Computed values

According to TPSS, BeRbP [P6_3/mmc, no. 194] has a mh* (harmonic average over directions) of 0.421 mₑ. At the HSE12+SOC level, η-Sn4Au [Ccce, no. 68] (uniaxial [001] strain of +1.6%) shows a V/N of 25.3 Å^3/atom. Experimentally, unstrained Sn4Au (Aea2) has a volume of 24.84 Å³/atom (diffraction). According to DFT-r2SCAN, InGeI2Br [Cm, no. 8] has a formation energy from the elements of -0.59 eV/atom. At the DFT-r2SCAN level, CdBeSeTe [Pmm2, no. 25] (under biaxial strain of +1.5% in the (100) plane, other dimensions fixed) shows a wavenumber of the lowest-lying optical phonon at the Brillouin zone centre (negative if imaginary) of 67.69 cm⁻¹. At the DFT-r2SCAN level, VTlCs2Se4 [I-42m, no. 121] (at p = 2 GPa) shows a wavenumber of the lowest-lying optical phonon at the Brillouin zone centre (negative if imaginary) of 33.17 cm⁻¹, an orientationally averaged electronic relative permittivity εr,∞ of 5.770 and a long-wavelength index of refraction (isotropic average) of 2.402. According to DFT-PBEsol, AlTa2 [P6_3/mmc, no. 194] has a wavenumber of the lowest-lying optical phonon at the Brillouin zone centre (negative if imaginary) of 24.52 cm⁻¹. At the PET-OMAD-S+D3(BJ) (machine-learned potential) level, VLiMgO4 [Cmcm, no. 63] (at p = 2.5 GPa) shows a wavenumber of the lowest-lying optical phonon at the Brillouin zone centre (negative if imaginary) of 103.8 cm⁻¹. At the PET-OMAD-S (machine-learned potential) level, CdZn2S3 [P3m1] (+2.4% biaxial strain in the (11-20) plane, other dimensions held) shows an E(ε) − E(0) of 11.78 meV atom⁻¹ and a mean biaxial stress (tension positive) of 3.561 GPa.